We ran r2SCAN+rVV10 on CdPbOF₂ (Cmcm) and found that its average volume per atom is 15.4 Å3/atom.

When Li3Ni2SbO6 (C2/m) is calculated with r2SCAN+U, the average volume per atom is 9.4 Å3/atom. Experiment gives it a volume of 9.40 Å³/atom (298 K, diffraction).

We ran r2SCAN on SrLu2HfO6 (R3) and found that its average volume per atom is 13.8 Å3/atom.

When Mn4FeAl3 (I4/mmm) is calculated with r2SCAN, the average volume per atom is 13.1 Å3/atom.

When Li₅CSe₂ (C2/m) is calculated with PBEsol, the average volume per atom is 15.9 Å3/atom.

We ran r2SCAN+U on Fe₂NiO₂F₄ (P4₂/mnm) and found that its average volume per atom is 11.1 Å3/atom.

We ran r2SCAN on KMnFeTe3 (Cmcm) and found that its average volume per atom is 30.2 Å3/atom.

When CaBeCl4 (I41/a) is calculated with PBE0, the average volume per atom is 21.6 Å3/atom.

When PbNi₂Lu₂ (P4/mbm) (spin-restricted) is calculated with r2SCAN, the average volume per atom is 19.1 Å3/atom.

When SbAsTe₂I₂ (Cm) is calculated with r2SCAN+rVV10, the average volume per atom is 33.8 Å3/atom.

We ran r2SCAN on Ba2ZnGe3 (P6/mmm) and found that its average volume per atom is 27.4 Å3/atom.

We ran r2SCAN+rVV10 on ordered Sr₀.₅Ca₀.₅I₂ (I4̄m2) and found that its average volume per atom is 44.6 Å3/atom.

When Eu₂HCl₄ (R3̄m) is calculated with r2SCAN, the average volume per atom is 24.2 Å3/atom.

When triclinic iridium ditelluride is calculated with r2SCAN+rVV10, the average volume per atom is 24.4 Å3/atom. When IrTe2 (C2) is measured, the volume is 23.77 Å³/atom (100 K, diffraction).

When Hg₃F₅ (I4/mmm) is calculated with r2SCAN, the average volume per atom is 15.4 Å3/atom.

We ran r2SCAN+rVV10 on ZnK₂SiS₄ (C2) and found that its average volume per atom is 25.2 Å3/atom.